DFT results

Q: What does DFT (PBEsol) give for NaAgO in F-43m (+2% biaxial strain in the (001) plane, other dimensions held) (remark: without LO-TO splitting)?
A: The ω_max(Γ) is 235 cm⁻¹.

Q: What does PBE+D3(BJ) give for BiSbTe3 in R3m, No. 160 (biaxially strained by -0.75% in the (0001) plane) (remark: without LO-TO splitting)?
A: The ω_max(Γ) is 161 cm⁻¹.
In the lab, unstrained BiSbTe3 (alloy, R-3m) shows a highest zone-centre phonon of 155.5 cm⁻¹ (Raman).

Task: estimate the PET-OMAD-S+D3(BJ) (machine-learned potential) result for Hg5Se2Te3 in I-4m2, No. 119 (constrained to the Cd5Se2Te3 lattice) (remark: without LO-TO splitting).
Answer: ω_max(Γ) 166 cm⁻¹

Task: estimate the MACE-MPA-0 (machine-learned potential) result for GeSSe in I212121 (remark: without LO-TO splitting).
Answer: ω_max(Γ) 337 cm⁻¹

Task: estimate the GFN1-xTB (tight binding) result for Pb4SSe2Te in R3m, No. 160 (remark: without LO-TO splitting).
Answer: ω_max(Γ) 269 cm⁻¹

Q: What does MACE-MPA-0+D3(BJ) (machine-learned potential) give for TiPtS4 in P2/m, No. 10 (remark: without LO-TO splitting)?
A: The ω_max(Γ) is 322 cm⁻¹.

Task: estimate the MACE-MPA-0 (machine-learned potential) result for NbZrSn2O8 in P-4m2, No. 115 (remark: without LO-TO splitting).
Answer: ω_max(Γ) 640 cm⁻¹

Q: What does DFT (PBEsol) give for Cu2GaInO4 in P-3m1 (remark: without LO-TO splitting)?
A: The ω_max(Γ) is 724 cm⁻¹.

Task: estimate the DFT (PBE) result for B3 AlSb (remark: without LO-TO splitting).
Answer: ω_max(Γ) 304 cm⁻¹
Experimentally, it has a highest zone-centre phonon of 319 cm⁻¹ (infrared reststrahlen reflectivity).

Task: estimate the DFT (PBEsol) result for hexagonal PtSn (uniaxial [11-20] strain of -3%, laterally clamped) (remark: without LO-TO splitting).
Answer: ω_max(Γ) 196 cm⁻¹

Q: What does PET-OMAD-S+D3(BJ) (machine-learned potential) give for InTe in R3m (remark: without LO-TO splitting)?
A: The ω_max(Γ) is 206 cm⁻¹.

Q: What does PET-OMat-S (machine-learned potential) give for RuNiAl2 in P4/mmm, No. 123 (remark: without LO-TO splitting)?
A: The ω_max(Γ) is 379 cm⁻¹.

Q: What does MACE-MPA-0 (machine-learned potential) give for CoNiCu2 in P4mm (remark: without LO-TO splitting)?
A: The ω_max(Γ) is 249 cm⁻¹.

Task: estimate the revPBE+D3(BJ) result for L12 Ag3In (biaxially strained by +1.5% in the (110) plane) (remark: without LO-TO splitting).
Answer: ω_max(Γ) 174 cm⁻¹

Q: What does PET-MAD-S 1.6 (machine-learned potential) give for HgZnSeTe in R3m, No. 160 (remark: without LO-TO splitting)?
A: The ω_max(Γ) is 175 cm⁻¹.

Q: What does PET-OMat-S (machine-learned potential) give for PbZn4S5 in I4/mmm, No. 139 (remark: without LO-TO splitting)?
A: The ω_max(Γ) is 303 cm⁻¹.